- alpha-PbO2-type O2Sn (No. 60), +1.2% uniaxial strain along [001]: rigid-ion Morse (force field) volume 11.9 Å^3/atom [expt.: unstrained O2Sn (P42/mnm): volume 11.97 Å³/atom (diffraction)]
- AgBi2F8 (No. 12): r2SCAN volume 13.4 Å^3/atom
- Cs3F3O3Te (No. 146): r2SCAN volume 21.6 Å^3/atom
- O3PbZr (No. 11), +2.4% uniaxial strain along [010]: r2SCAN volume 14.2 Å^3/atom [expt.: unstrained O3PbZr (Pbam): volume 14.25 Å³/atom (300 K, diffraction)]
- CCoEr (No. 131), -1.6% uniaxial strain along [100]: PBEsol volume 14.1 Å^3/atom
- F4Sn (No. 15), at 1 GPa: r2SCAN+D3(BJ) volume 11.2 Å^3/atom [expt.: F4Sn (I4/mmm) at ambient pressure: volume 13.01 Å³/atom (diffraction)]
- Co2Si2Zr (No. 139): LDA volume 12.9 Å^3/atom
- NaLuSe2 (R-3m): HSE06 volume 24.9 Å^3/atom